DFT results

DFT-r2SCAN run on Lu2Be2CoAlO8 in P21/c, temperature: 300 finished: max. principal κ_L (300 K, BTE, r2SCAN) = 14.69 W/mK, isotopically pure average lattice thermal conductivity at 300 K (r2SCAN, BTE) = 13.09 W/mK, 4ph scattering rate Γ_4ph normalised by the total rate for heat-carrying modes at 300 K (BTE with r2SCAN force constants) = 2.7 %, MFP below which phonons contribute 50% of κ_lat at 300 K (r²SCAN, BTE) = 99.9 nm, lattice thermal conductivity along the a axis at 300 K from the Boltzmann transport equation with r2SCAN = 14.53 W/mK, BTE-calculated b-direction phonon thermal conductivity κ_ph at 300 K in r2SCAN = 14.69 W/mK
DFT-r2SCAN run on magnesium metasilicate ilmenite finished: max. principal κ_L (300 K, BTE, r2SCAN) = 28.12 W/mK
DFT-r2SCAN run on ZnSb2 in P41212, temperature: 300 finished: max. principal κ_L (300 K, BTE, r2SCAN) = 7.08 W/mK, isotopically pure average lattice thermal conductivity at 300 K (r2SCAN, BTE) = 6.52 W/mK, 4ph scattering rate Γ_4ph normalised by the total rate for heat-carrying modes at 300 K (BTE with r2SCAN force constants) = 8.4 %, MFP below which phonons contribute 50% of κ_lat at 300 K (r²SCAN, BTE) = 183.2 nm, lattice thermal conductivity along the a axis at 300 K from the Boltzmann transport equation with r2SCAN = 7.08 W/mK, BTE-calculated b-direction phonon thermal conductivity κ_ph at 300 K in r2SCAN = 7.08 W/mK
r2SCAN+rVV10 run on Al6Sb4Te3 in Cc finished: max. principal κ_L (300 K, BTE, r2SCAN) = 8.85 W/mK
DFT-r2SCAN run on TcAlGe in P4/nmm, temperature: 300 finished: max. principal κ_L (300 K, BTE, r2SCAN) = 23.72 W/mK, isotopically pure average lattice thermal conductivity at 300 K (r2SCAN, BTE) = 21.38 W/mK, 4ph scattering rate Γ_4ph normalised by the total rate for heat-carrying modes at 300 K (BTE with r2SCAN force constants) = 6.0 %, MFP below which phonons contribute 50% of κ_lat at 300 K (r²SCAN, BTE) = 26.3 nm, lattice thermal conductivity along the a axis at 300 K from the Boltzmann transport equation with r2SCAN = 23.72 W/mK, BTE-calculated b-direction phonon thermal conductivity κ_ph at 300 K in r2SCAN = 23.72 W/mK
r2SCAN+rVV10 run on MgHgTe2 in I-42d, temperature: 300 finished: max. principal κ_L (300 K, BTE, r2SCAN) = 0.73 W/mK, isotopically pure average lattice thermal conductivity at 300 K (r2SCAN, BTE) = 0.71 W/mK, 4ph scattering rate Γ_4ph normalised by the total rate for heat-carrying modes at 300 K (BTE with r2SCAN force constants) = 33.0 %, MFP below which phonons contribute 50% of κ_lat at 300 K (r²SCAN, BTE) = 29.9 nm, lattice thermal conductivity along the a axis at 300 K from the Boltzmann transport equation with r2SCAN = 0.69 W/mK, BTE-calculated b-direction phonon thermal conductivity κ_ph at 300 K in r2SCAN = 0.69 W/mK
DFT-r2SCAN run on ScAlO3 (scandium aluminate) in C2/m, temperature: 300, grain: 20 finished: max. principal κ_L (300 K, BTE, r2SCAN) = 37.18 W/mK, isotopically pure average lattice thermal conductivity at 300 K (r2SCAN, BTE) = 26.18 W/mK, 4ph scattering rate Γ_4ph normalised by the total rate for heat-carrying modes at 300 K (BTE with r2SCAN force constants) = 3.0 %, MFP below which phonons contribute 50% of κ_lat at 300 K (r²SCAN, BTE) = 65.3 nm, lattice thermal conductivity along the a axis at 300 K from the Boltzmann transport equation with r2SCAN = 17.30 W/mK, BTE-calculated b-direction phonon thermal conductivity κ_ph at 300 K in r2SCAN = 37.18 W/mK
DFT-r2SCAN run on YTa3S6 in P6322, temperature: 300 finished: max. principal κ_L (300 K, BTE, r2SCAN) = 19.24 W/mK, isotopically pure average lattice thermal conductivity at 300 K (r2SCAN, BTE) = 15.10 W/mK, 4ph scattering rate Γ_4ph normalised by the total rate for heat-carrying modes at 300 K (BTE with r2SCAN force constants) = 3.9 %, MFP below which phonons contribute 50% of κ_lat at 300 K (r²SCAN, BTE) = 110.7 nm, lattice thermal conductivity along the a axis at 300 K from the Boltzmann transport equation with r2SCAN = 19.24 W/mK, BTE-calculated b-direction phonon thermal conductivity κ_ph at 300 K in r2SCAN = 19.24 W/mK
DFT-r2SCAN run on RbBa2GaSe4 in Pnma, temperature: 300 finished: max. principal κ_L (300 K, BTE, r2SCAN) = 0.47 W/mK, isotopically pure average lattice thermal conductivity at 300 K (r2SCAN, BTE) = 0.44 W/mK, 4ph scattering rate Γ_4ph normalised by the total rate for heat-carrying modes at 300 K (BTE with r2SCAN force constants) = 12.8 %, MFP below which phonons contribute 50% of κ_lat at 300 K (r²SCAN, BTE) = 5.9 nm, lattice thermal conductivity along the a axis at 300 K from the Boltzmann transport equation with r2SCAN = 0.47 W/mK, BTE-calculated b-direction phonon thermal conductivity κ_ph at 300 K in r2SCAN = 0.43 W/mK
r2SCAN+rVV10 run on Sr2BiI in Fd-3m, temperature: 300 finished: max. principal κ_L (300 K, BTE, r2SCAN) = 0.91 W/mK, isotopically pure average lattice thermal conductivity at 300 K (r2SCAN, BTE) = 0.91 W/mK, 4ph scattering rate Γ_4ph normalised by the total rate for heat-carrying modes at 300 K (BTE with r2SCAN force constants) = 11.8 %, MFP below which phonons contribute 50% of κ_lat at 300 K (r²SCAN, BTE) = 66.5 nm, lattice thermal conductivity along the a axis at 300 K from the Boltzmann transport equation with r2SCAN = 0.91 W/mK, BTE-calculated b-direction phonon thermal conductivity κ_ph at 300 K in r2SCAN = 0.91 W/mK
DFT-r2SCAN run on ZnGa2GeN4 in Pmn21, temperature: 300 finished: max. principal κ_L (300 K, BTE, r2SCAN) = 95.45 W/mK, isotopically pure average lattice thermal conductivity at 300 K (r2SCAN, BTE) = 99.12 W/mK, 4ph scattering rate Γ_4ph normalised by the total rate for heat-carrying modes at 300 K (BTE with r2SCAN force constants) = 3.4 %, MFP below which phonons contribute 50% of κ_lat at 300 K (r²SCAN, BTE) = 570.8 nm, lattice thermal conductivity along the a axis at 300 K from the Boltzmann transport equation with r2SCAN = 88.00 W/mK, BTE-calculated b-direction phonon thermal conductivity κ_ph at 300 K in r2SCAN = 89.17 W/mK
DFT-r2SCAN run on zircon-type yttrium orthovanadate, temperature: 300 finished: max. principal κ_L (300 K, BTE, r2SCAN) = 11.47 W/mK, isotopically pure average lattice thermal conductivity at 300 K (r2SCAN, BTE) = 9.26 W/mK, 4ph scattering rate Γ_4ph normalised by the total rate for heat-carrying modes at 300 K (BTE with r2SCAN force constants) = 7.8 %, MFP below which phonons contribute 50% of κ_lat at 300 K (r²SCAN, BTE) = 23.6 nm, lattice thermal conductivity along the a axis at 300 K from the Boltzmann transport equation with r2SCAN = 8.14 W/mK, BTE-calculated b-direction phonon thermal conductivity κ_ph at 300 K in r2SCAN = 8.14 W/mK [measured: thermal conductivity 8.9 W/(m K) (in the basal plane, 295 K, quasi-one-dimensional flash method)]
DFT-r2SCAN run on Ge2SiO6 in P42/mnm, temperature: 300 finished: max. principal κ_L (300 K, BTE, r2SCAN) = 42.40 W/mK, isotopically pure average lattice thermal conductivity at 300 K (r2SCAN, BTE) = 38.09 W/mK, 4ph scattering rate Γ_4ph normalised by the total rate for heat-carrying modes at 300 K (BTE with r2SCAN force constants) = 2.0 %, MFP below which phonons contribute 50% of κ_lat at 300 K (r²SCAN, BTE) = 90.1 nm, lattice thermal conductivity along the a axis at 300 K from the Boltzmann transport equation with r2SCAN = 33.35 W/mK, BTE-calculated b-direction phonon thermal conductivity κ_ph at 300 K in r2SCAN = 33.35 W/mK
DFT-r2SCAN run on YTiSbO6 in Pna21, temperature: 300 finished: max. principal κ_L (300 K, BTE, r2SCAN) = 9.78 W/mK, isotopically pure average lattice thermal conductivity at 300 K (r2SCAN, BTE) = 8.42 W/mK, 4ph scattering rate Γ_4ph normalised by the total rate for heat-carrying modes at 300 K (BTE with r2SCAN force constants) = 2.1 %, MFP below which phonons contribute 50% of κ_lat at 300 K (r²SCAN, BTE) = 53.4 nm, lattice thermal conductivity along the a axis at 300 K from the Boltzmann transport equation with r2SCAN = 6.76 W/mK, BTE-calculated b-direction phonon thermal conductivity κ_ph at 300 K in r2SCAN = 8.53 W/mK
DFT-r2SCAN run on AgCuGa2O4 in P-6m2 finished: max. principal κ_L (300 K, BTE, r2SCAN) = 27.65 W/mK
DFT-r2SCAN run on HgAs4 in P212121, temperature: 300 finished: max. principal κ_L (300 K, BTE, r2SCAN) = 0.75 W/mK, isotopically pure average lattice thermal conductivity at 300 K (r2SCAN, BTE) = 0.65 W/mK, 4ph scattering rate Γ_4ph normalised by the total rate for heat-carrying modes at 300 K (BTE with r2SCAN force constants) = 24.5 %, MFP below which phonons contribute 50% of κ_lat at 300 K (r²SCAN, BTE) = 37.0 nm, lattice thermal conductivity along the a axis at 300 K from the Boltzmann transport equation with r2SCAN = 0.57 W/mK, BTE-calculated b-direction phonon thermal conductivity κ_ph at 300 K in r2SCAN = 0.75 W/mK
r2SCAN+rVV10 run on CsMnP in P4/nmm, temperature: 300 (remark: without scattering by spins) finished: max. principal κ_L (300 K, BTE, r2SCAN) = 5.07 W/mK, isotopically pure average lattice thermal conductivity at 300 K (r2SCAN, BTE) = 3.79 W/mK, lattice thermal conductivity along the a axis at 300 K from the Boltzmann transport equation with r2SCAN = 5.07 W/mK, BTE-calculated b-direction phonon thermal conductivity κ_ph at 300 K in r2SCAN = 5.07 W/mK, c-axis lattice thermal conductivity at 300 K from the Boltzmann transport equation with r2SCAN = 1.22 W/mK
DFT-r2SCAN run on Zn2BiSb3 in P41, temperature: 300 finished: max. principal κ_L (300 K, BTE, r2SCAN) = 4.75 W/mK, isotopically pure average lattice thermal conductivity at 300 K (r2SCAN, BTE) = 4.41 W/mK, 4ph scattering rate Γ_4ph normalised by the total rate for heat-carrying modes at 300 K (BTE with r2SCAN force constants) = 9.0 %, MFP below which phonons contribute 50% of κ_lat at 300 K (r²SCAN, BTE) = 196.7 nm, lattice thermal conductivity along the a axis at 300 K from the Boltzmann transport equation with r2SCAN = 4.75 W/mK, BTE-calculated b-direction phonon thermal conductivity κ_ph at 300 K in r2SCAN = 4.75 W/mK
DFT-r2SCAN run on spinel zinc cobaltite, temperature: 300 finished: max. principal κ_L (300 K, BTE, r2SCAN) = 57.73 W/mK, isotopically pure average lattice thermal conductivity at 300 K (r2SCAN, BTE) = 60.16 W/mK, 4ph scattering rate Γ_4ph normalised by the total rate for heat-carrying modes at 300 K (BTE with r2SCAN force constants) = 4.0 %, MFP below which phonons contribute 50% of κ_lat at 300 K (r²SCAN, BTE) = 212.4 nm, lattice thermal conductivity along the a axis at 300 K from the Boltzmann transport equation with r2SCAN = 57.73 W/mK, BTE-calculated b-direction phonon thermal conductivity κ_ph at 300 K in r2SCAN = 57.73 W/mK
r2SCAN+rVV10 run on KTlIn2Te4 in I422, temperature: 300 finished: max. principal κ_L (300 K, BTE, r2SCAN) = 1.15 W/mK, isotopically pure average lattice thermal conductivity at 300 K (r2SCAN, BTE) = 0.64 W/mK, 4ph scattering rate Γ_4ph normalised by the total rate for heat-carrying modes at 300 K (BTE with r2SCAN force constants) = 23.9 %, MFP below which phonons contribute 50% of κ_lat at 300 K (r²SCAN, BTE) = 8.8 nm, lattice thermal conductivity along the a axis at 300 K from the Boltzmann transport equation with r2SCAN = 0.37 W/mK, BTE-calculated b-direction phonon thermal conductivity κ_ph at 300 K in r2SCAN = 0.37 W/mK
r2SCAN+rVV10 run on K2NaAgAl4S8 in P21/c, temperature: 300 finished: max. principal κ_L (300 K, BTE, r2SCAN) = 0.83 W/mK, isotopically pure average lattice thermal conductivity at 300 K (r2SCAN, BTE) = 0.74 W/mK, 4ph scattering rate Γ_4ph normalised by the total rate for heat-carrying modes at 300 K (BTE with r2SCAN force constants) = 18.7 %, MFP below which phonons contribute 50% of κ_lat at 300 K (r²SCAN, BTE) = 1.6 nm, lattice thermal conductivity along the a axis at 300 K from the Boltzmann transport equation with r2SCAN = 0.83 W/mK, BTE-calculated b-direction phonon thermal conductivity κ_ph at 300 K in r2SCAN = 0.82 W/mK
r2SCAN+rVV10 run on Zn3TeSe2 in Cc finished: max. principal κ_L (300 K, BTE, r2SCAN) = 11.87 W/mK
r2SCAN+rVV10 run on Cs2RbBiTe3 in Pnma finished: max. principal κ_L (300 K, BTE, r2SCAN) = 0.28 W/mK
DFT-r2SCAN run on Zn4SnP4 in P-4m2, temperature: 300 finished: max. principal κ_L (300 K, BTE, r2SCAN) = 4.47 W/mK, isotopically pure average lattice thermal conductivity at 300 K (r2SCAN, BTE) = 4.28 W/mK, 4ph scattering rate Γ_4ph normalised by the total rate for heat-carrying modes at 300 K (BTE with r2SCAN force constants) = 10.5 %, MFP below which phonons contribute 50% of κ_lat at 300 K (r²SCAN, BTE) = 78.6 nm, lattice thermal conductivity along the a axis at 300 K from the Boltzmann transport equation with r2SCAN = 4.47 W/mK, BTE-calculated b-direction phonon thermal conductivity κ_ph at 300 K in r2SCAN = 4.47 W/mK